## LaCo3Al2 (P6/mmm)
r2SCAN results
D(E) averaged from about 0.4 eV below to about 0.4 eV above E_F: 0.639 states/eV per atom
spin polarisation near the Fermi level: -9.52 %
highest spin moment of any atom: 1.485 Bohr magnetons

## CaLa2Ga3 (P4/mmm), +2.4% uniaxial strain along [001]
PBEsol results
D(E) averaged from about 0.2 eV below to about 0.2 eV above E_F: 0.799 states/eV per atom
uniaxial tensile stress (negative in compression): 0.710 GPa

## WRu2Ni (P4/mmm), +2% uniaxial strain along [001]
MACE-MPA-0 (machine-learned potential) results
frequency of the lowest Γ-point optical mode (negative values denote imaginary frequencies): 109.7 cm-1

## tetragonal MoMn4 (I4/m)
PBEsol results
frequency of the lowest Γ-point optical mode (negative values denote imaginary frequencies): 175.0 cm-1

## In4AsPBi2 (I-4), -0.75% biaxial strain in the (001) plane
r2SCAN results
remark: without LO-TO splitting
highest-frequency Γ mode without LO–TO splitting: 296 cm-1

## A15 V3Ge, -0.5% uniaxial strain along [001]
PBEsol results
atomic volume: 13 Å3/atom
experiment: unstrained V3Ge (Pm-3n): volume 13.48 Å³/atom (diffraction)

## SrMgAl4 (P6/mmm), -2% uniaxial strain along [11-20]
rVV10 results
D(E) averaged from about 0.2 eV below to about 0.2 eV above E_F: 0.494 states/eV per atom

## monoclinic KSeO2F (P21/m), +0.8% uniaxial strain along [100]
MACE-MPA-0 (machine-learned potential) results
remark: without LO-TO splitting
highest-frequency Γ mode without LO–TO splitting: 843 cm-1